Calculated properties

Within r²SCAN, Sc4TaC4Br [P63/mmc] is found to have an average volume per atom of 13.9 Å3/atom.
When AuI (P42/ncm) is measured, the volume is 32.48 Å³/atom (diffraction). AuI [Cmcm] was studied in rev-vdW-DF2, where its average volume per atom equals 31.2 Å3/atom.
NbMo3B5 [Cmcm] was studied in r²SCAN, where its average volume per atom equals 9.9 Å3/atom.
Rb2LiCuMg2Te4 [C222] was studied in r2SCAN+rVV10, where its average volume per atom equals 30.4 Å3/atom.
Na2La2V2SiO10 [I4/mmm] was studied in r²SCAN, where its average volume per atom equals 11.5 Å3/atom.
Within r2SCAN+rVV10, Ba3AlO3NHF [Pnma] is found to have an average volume per atom of 15.8 Å3/atom.
Within r2SCAN0, Ba26TmO26N [I4mm] is found to have an average volume per atom of 20.8 Å3/atom.
Within GGA-PBEsol, LaCoAl2 [Cmcm] is found to have an average volume per atom of 18.3 Å3/atom.
Within r²SCAN, TlLu7Ge4O20 [P1] is found to have an average volume per atom of 12.9 Å3/atom.
Within r²SCAN, Pd4PtZnI [P4/mmm] is found to have an average volume per atom of 17.5 Å3/atom.
Within r2SCAN+rVV10, Zn7AlOF15 [Pmm2] is found to have an average volume per atom of 11.1 Å3/atom.
Within r2SCAN+rVV10, Na2CuSbTe3 [P213] is found to have an average volume per atom of 30.0 Å3/atom.
Within r2SCAN+U, NaNd2FeO6 [P21] is found to have an average volume per atom of 13.0 Å3/atom.
Within r²SCAN, Co3RuPd2 [P21/m] is found to have an average volume per atom of 12.9 Å3/atom.
CsNa2Ba2H4I2Cl [I4/mmm] was studied in r²SCAN, where its average volume per atom equals 26.7 Å3/atom.
Ba2Au2Si [Cmcm] was studied in r²SCAN, where its average volume per atom equals 29.9 Å3/atom.